Q: What does SevenNet-l3i5 (machine-learned potential) give for tetragonal Al₁₀CuPt₄ [I4/mmm, tetragonal] (+1.2% uniaxial strain parallel to [110])?
A: The strain energy E_s is 0.210 meV per atom and the σ (uniaxial, tension positive) is 0.319 GPa.

Task: estimate the SevenNet-0 (machine-learned potential) result for monoclinic NiFeSi₂ [P2₁, monoclinic] (+3% uniaxial strain parallel to [100]).
Answer: atomic volume 11.3 Å^3/atom

Task: estimate the PBEsol result for orthorhombic ordered Mg₀.₇₅Zn₀.₂₅O [Cmmm, orthorhombic] (ε = -2.4% along [010], all other strain components zero).
Answer: strain energy E_s 5.317 meV per atom and σ (uniaxial, tension positive) -7.765 GPa

Q: What does r2SCAN+rVV10 give for cubic ordered PbTi₀.₅Zr₀.₅O₃ [Fm3̄m, cubic]?
A: The atomic volume is 13.1 Å^3/atom.

Task: estimate the WC result for hexagonal FeSb [P6₃/mmc, hexagonal] (ferromagnetic (101̄0) planes stacked antiferromagnetically).
Answer: net magnetic moment μ 0.00 Bohr magnetons per atom

Task: estimate the HSE06 result for orthorhombic Zr₂PbSrO₆ [Pmm2, orthorhombic].
Answer: theoretical bandgap 4.69 eV

Q: What does PBEsol give for B2 RhMn (remark: without LO-TO splitting)?
A: The highest phonon wavenumber at q = 0 (without LO–TO splitting) is 234 1/cm.

Q: What does PBEsol give for hexagonal MgKSb [P6₃mc, hexagonal]?
A: The E_f is -0.38 eV per atom.

Task: estimate the PBE0@PBE result for an atomically thin sheet of MoS₂.
Answer: theoretical bandgap 2.99 eV

Q: What does LAK give for TiWRuAl2 [I4mm] (+1% uniaxial strain along [100])?
A: The theoretical bandgap is 0.00 eV.

Q: What does PBE give for Co4AgCu3 [I4/mmm]?
A: The mean density of states in a window of roughly ±0.2 eV centred on E_F is 0.997 states/eV per atom, the spin polarization P close to the Fermi level is -71.34 % and the max. atomic spin moment m_s is 1.802 μB.

Task: estimate the HSE06@PBE result for orthorhombic Ta₂O₅ [Pmmn, orthorhombic].
Answer: theoretical direct gap E_g,dir 4.545 eV
As measured, Ta2O5 (Amm2) has a band gap of 4.0 eV (powder, diffuse reflectance).

Task: estimate the PBE result for tetragonal CuAgAl₂Cl₈ [P4̄, tetragonal].
Answer: theoretical direct gap E_g,dir 2.311 eV

Task: estimate the PET-OMAD-S (machine-learned potential) result for monoclinic ordered Sn₀.₄Ge₀.₆Se [C2/m, monoclinic] ((001) in-plane biaxial strain of -1%).
Answer: atomic volume 23.1 Å^3/atom

Q: What does PBE give for trigonal In₃CuCo [P3m1, trigonal]?
A: The atomic volume is 18.8 Å^3/atom.

Q: What does PBE+U give for SrCr2As2O8 [P1]?
A: The net magnetic moment μ is 0.61 Bohr magnetons per atom.

Q: What does PBE give for tetragonal LiNaTe [P4/nmm, tetragonal]?
A: The bulk modulus is 24 GPa.

Task: estimate the r2SCAN result for HfZrTiSiO8 [P2] (-1% biaxial strain in the (100) plane) (remark: doubtful).
Answer: electron band mass 1.13 mₑ

Q: What does GFN1-xTB (tight binding) give for 2H-WSe₂ [P6₃/mmc, hexagonal] ((0001) in-plane biaxial strain of +0.8%)?
A: The theoretical direct gap E_g,dir is 1.854 eV.
Experiment gives unstrained WSe2 (P63/mmc) a smallest direct gap of 1.69 eV (0 K, reflectance of the A exciton).

Task: estimate the PBE result for α-AlLiO₂ (remark: without LO-TO splitting).
Answer: highest phonon wavenumber at q = 0 (without LO–TO splitting) 703 1/cm

Q: What does PBEsol give for tetragonal Fe₂YSi₂ [I4/mmm, tetragonal]?
A: The E_f is -0.76 eV per atom.

Q: What does PBE give for hexagonal Sn₃PtCo₂Sc₃ [P6̄2m, hexagonal]?
A: The net magnetic moment μ is 0.00 Bohr magnetons per atom.

Task: estimate the r2SCAN result for trigonal In₉ScLa₂ [P3̄m1, trigonal].
Answer: mean density of states in a window of roughly ±0.4 eV centred on E_F 0.436 states/eV per atom

Q: What does PBE give for orthorhombic MoW₂Si₆ [C222, orthorhombic] (+3% uniaxial strain parallel to [100])?
A: The strain energy E_s is 12.92 meV per atom and the σ (uniaxial, tension positive) is 9.827 GPa.

Q: What does HSE06@PBE give for trigonal ordered Ge₀.₆₂₅Si₀.₃₇₅ [P3m1, trigonal] ((0001) in-plane biaxial strain of +1.5%)?
A: The theoretical direct gap E_g,dir is 0.676 eV.

Q: What does PBE give for SiGe [Pmma] (+5.4% shear strain between [010] and [100])?
A: The average distance from each atom to its closest neighbor is 2.407 Å, the smallest first-neighbour distance of germanium is 2.426 Å and the first-shell Ge bond distance (max.) is 2.468 Å.

Task: estimate the RPBE result for monoclinic ordered CdS₀.₂₅Se₀.₇₅ [Cm, monoclinic] (+1% uniaxial strain parallel to [010]).
Answer: atomic volume 29.6 Å^3/atom

Task: estimate the PBEsol result for hexagonal CrHfN₂ [P6̄, hexagonal].
Answer: atomic volume 10.6 Å^3/atom

Task: estimate the PET-OMAD-S (machine-learned potential) result for monoclinic Cd₃STe₂ [Cm, monoclinic].
Answer: atomic volume 30.8 Å^3/atom

Task: estimate the LDA result for orthorhombic ordered W₀.₇₅Mo₀.₂₅S₂ [Imm2, orthorhombic] (-1.5% uniaxial strain parallel to [100]).
Answer: atomic volume 16.8 Å^3/atom

Q: What does BLYP give for monoclinic ordered W₀.₂₅Mo₀.₇₅N [P2/m, monoclinic]?
A: The mean density of states in a window of roughly ±0.2 eV centred on E_F is 0.450 states/eV per atom.

Q: What does MACE-MPA-0 (machine-learned potential) give for Fe2Co2PtNi [P4mm] (-2.4% biaxial strain in the (001) plane)?
A: The strain energy E_s is 4.484 meV per atom and the mean in-plane stress (negative in compression) is -2.242 GPa.